Calculated properties

DFT (PBEsol) predicts that CuIr (P6̄m2) has a cell parameter a of 2.654 Å and a c-axis length of 4.276 Å.
PBE+D3(BJ) predicts that S₃Se₂Sn₄Te₃ (Pm) has a cell parameter a of 6.646 Å, a unit-cell edge length b of 3.854 Å and a c-axis length of 12.43 Å.
Experimentally, C (phase not stated) has a density of 3.5 g/cm³ (293 K, higher of two allotrope values). rev-vdW-DF2 predicts that carbon (R3̄m) has a cell parameter a of 2.465 Å, a c-axis length of 20.38 Å, a D_calc of 2.232 g cm⁻³, a mean distance to the closest neighbouring atom of 1.423 Å and an average interlayer spacing of 3.396 Å.
DFT (PBEsol) gives Fe_Pt in Cr3Si-type Nb₃Pt (25% Fe) a cell parameter a of 5.103 Å, an average distance from the dopant site to its 12 nearest neighbors of 2.801 Å and a ΔV_atom/V_atom of -1.375 %.
DFT (PBEsol) gives CoGeNiSi (P2₁) a cell parameter a of 4.505 Å, a unit-cell edge length b of 4.526 Å, a c-axis length of 4.518 Å, a D_calc of 7.873 g cm⁻³, a mean distance to the closest neighbouring atom of 2.335 Å and a β (conventional cell) of 90.80 °.
DFT (PBE) predicts that NiTi₂ (Fm3̄m) has a cell parameter a of 5.844 Å, a D_calc of 5.140 g cm⁻³, a mean distance to the closest neighbouring atom of 2.530 Å and a minimum interatomic distance of 2.530 Å.
Measurements on Ni2S2Tl (I4/mmm) find a = 3.792, c = 12.77 Å (diffraction). DFT (PBEsol) gives Ni₂S₂Tl (I4/mmm) a cell parameter a of 3.717 Å, a c-axis length of 12.54 Å, a D_calc of 7.397 g cm⁻³, a mean distance to the closest neighbouring atom of 2.426 Å and a minimum interatomic distance of 2.218 Å.
PBE+D3(BJ) predicts that In6Se5S (Cm) has a cell parameter a of 20.84 Å, a unit-cell edge length b of 4.014 Å, a c-axis length of 8.582 Å, a D_calc of 5.359 g cm⁻³, a mean distance to the closest neighbouring atom of 2.629 Å and a β (conventional cell) of 105.6 °.
DFT (PBE) gives I_S in a sheet of titanium(IV) sulfide (1 in 24) a cell parameter a of 3.435 Å, a separation of the outermost nuclei along the surface normal of 3.406 Å, an average distance from the dopant site to its 3 nearest neighbors of 2.933 Å and a relative change in area per atom of 1.331 %.
Measurements on LiNbO3 (R3c) find a = 5.152, c = 13.834 Å (powder XRD). DFT (PBEsol) gives ferroelectric LN a cell parameter a of 5.133 Å and a c-axis length of 13.81 Å.
DFT (PBE) predicts that Ag_Mg in ordered Mg₀.₅Zn₀.₅O (P4̄m2) (1 in 8) has a cell parameter a of 3.325 Å, a c-axis length of 4.516 Å, an average distance from the dopant site to its 4 nearest neighbors of 2.222 Å and a ΔV_atom/V_atom of 1.729 %.
DFT (r2SCAN) predicts that ordered Sc₀.₇₅Al₀.₂₅N (C2/m) has a cell parameter a of 10.31 Å, a unit-cell edge length b of 3.113 Å and a c-axis length of 5.414 Å.
PBE+D3(BJ) gives I_Te (site 2 of 2) in SSeSn₂Te₂ (P3m1) (1 in 8) a cell parameter a of 3.942 Å, a c-axis length of 12.33 Å, an average distance from the dopant site to its 3 nearest neighbors of 3.102 Å and a ΔV_atom/V_atom of 1.297 %.
DFT (PBEsol) gives FeNiSe₂ (P3̄m1) a cell parameter a of 3.589 Å, a c-axis length of 5.111 Å, a D_calc of 7.936 g cm⁻³, a mean distance to the closest neighbouring atom of 2.416 Å and a minimum interatomic distance of 2.397 Å.
DFT (r2SCAN) predicts that P_O in calcite-type aluminum orthoborate (R3̄c) (4.17% P) has a cell parameter a of 4.543 Å, a c-axis length of 13.99 Å, a d_avg (doped site to nearest atom) of 1.786 Å and a ΔV_atom/V_atom of 5.337 %.
DFT (PBEsol) predicts that ordered Sn₀.₅Si₀.₅C (P3m1) has a cell parameter a of 3.323 Å and a c-axis length of 16.41 Å.
DFT (PBEsol) predicts that Mn substituting for Cr in MnP-type CrP (Pnma) (1 in 16) has a cell parameter a of 5.279 Å, a unit-cell edge length b of 3.011 Å, a c-axis length of 5.885 Å, an average distance from the dopant site to its 6 nearest neighbors of 2.309 Å and a ΔV_atom/V_atom of -0.307 %.
DFT (r2SCAN) predicts that Cd_Ga (6-fold site) in Ga₃Pt₂ (P3̄m1) (3.7% Cd) has a cell parameter a of 4.273 Å, a c-axis length of 5.220 Å, an average distance from the dopant site to its 6 nearest neighbors of 2.730 Å and a ΔV_atom/V_atom of 0.819 %.
DFT (PBEsol) gives Ga_Al in ordered In₀.₅Al₀.₅N (I4̄2d) (1 in 10) a cell parameter a of 4.706 Å, a c-axis length of 9.221 Å, an average distance from the dopant site to its 4 nearest neighbors of 1.951 Å and a ΔV_atom/V_atom of 0.442 %.
DFT (PBEsol) gives GaAlO3 (R3c) a cell parameter a of 4.893 Å, a c-axis length of 13.21 Å, a D_calc of 5.264 g cm⁻³, a mean distance to the closest neighbouring atom of 1.886 Å and a minimum interatomic distance of 1.878 Å.
DFT (PBEsol) predicts that Mg_Sc in zincblende scandium mononitride (F4̄3m) (12.5% Mg) has a cell parameter a of 4.832 Å, an average distance from the dopant site to its 4 nearest neighbors of 2.129 Å and a ΔV_atom/V_atom of -0.428 %.
DFT (PBEsol) gives As₆Ga₅In (Pmm2) a cell parameter a of 4.067 Å, a unit-cell edge length b of 12.23 Å and a c-axis length of 5.744 Å.
DFT (r2SCAN) predicts that Ga_Sn in ordered Sn₀.₅Ge₀.₅O₂ (P4̄2₁m) (1 in 4) has a cell parameter a of 4.566 Å, a c-axis length of 6.043 Å, an average distance from the dopant site to its 6 nearest neighbors of 1.990 Å and a ΔV_atom/V_atom of -1.881 %.
DFT (r2SCAN) gives Ag substituting for Pd in FePdSi4 (R-3m) (1 in 4) a cell parameter a of 3.765 Å, a c-axis length of 21.04 Å, an average distance from the dopant site to its 8 nearest neighbors of 2.609 Å and a ΔV_atom/V_atom of 1.323 %.